Computed values

Calculations on wurtzite AlP (P63mc) with GW (G0W0@PBE) yield a calculated minimum direct band gap of 3.374 eV. Experimentally, AlP (zincblende, F-43m) has a smallest direct gap of 3.62 eV (300 K, excitonic gap, photoluminescence). Calculations on TiWO5 (#26) with HSEsol yield a calculated minimum direct band gap of 3.591 eV. With PBE0@PBE, we obtain for wurtzite silicon carbide (+2.4% biaxial strain in the (10-10) plane) a calculated minimum direct band gap of 5.623 eV. Measurements on unstrained SiC (3C, F-43m) find a smallest direct gap of 6.0 eV (298 K). With DFT-PBEsol, we obtain for alpha-HGaO2 (#62) a calculated minimum direct band gap of 3.615 eV. Experiment gives HGaO2 (α, orthorhombic, Pnma) an optical gap of 5.27 eV (direct allowed, sol-gel film on quartz annealed at 300 C, UV-VIS absorption). With HSE06@PBE, we obtain for a 2D sheet of Cd2In2O5 a calculated minimum direct band gap of 2.054 eV. Calculations on GeBi3InSe7 (#156) with rev-vdW-DF2 yield a calculated minimum direct band gap of 0.545 eV. Calculations on Ge3Si2 (R3m) with HSEsol yield a calculated minimum direct band gap of 1.392 eV. With DFT (LDA), we obtain for Sn2GeSi3N8 (#6) (+3.6% biaxial strain in the (001) plane, other dimensions held) a calculated minimum direct band gap of 1.735 eV. Calculations on tungsten trioxide (#204) with WC yield a calculated minimum direct band gap of 0.446 eV. Measurements on WO3 (P21/c) find a smallest direct gap of 3.5 eV (direct optical gap, photoelectrochemical). With PW91, we obtain for HgZnSeTe (R3m) (-1% uniaxial strain along [0001]) (remark: doubtful: the gap is so narrow that the bands may be crossed or inverted) a calculated minimum direct band gap of 0.022 eV. Calculations on platinum disulfide (#164) with DFT (r2SCAN) (remark: doubtful: the gap is so narrow that the bands may be crossed or inverted) yield a calculated minimum direct band gap of 0.803 eV. With HSEsol, we obtain for zinc-blende gallium phosphide (#216) a calculated minimum direct band gap of 2.812 eV. In experiments on it, the smallest direct gap is 2.78 eV (E0 end point of the alloy series). With HSE06@PBE, we obtain for ordered Mo0.75W0.25S2 (#25) (-1.6% biaxial strain in the (010) plane) a calculated minimum direct band gap of 1.788 eV. Calculations on BaCeO2F2 (R3m) (+0.5% biaxial strain in the (10-10) plane) with DFT-PBE yield a calculated minimum direct band gap of 1.850 eV. With SCAN, we obtain for ordered Sn0.5Si0.5O2 (#4) a calculated minimum direct band gap of 3.030 eV. Calculations on Zn5Se2Te3 (I-4m2) with PBE0 yield a calculated minimum direct band gap of 2.436 eV.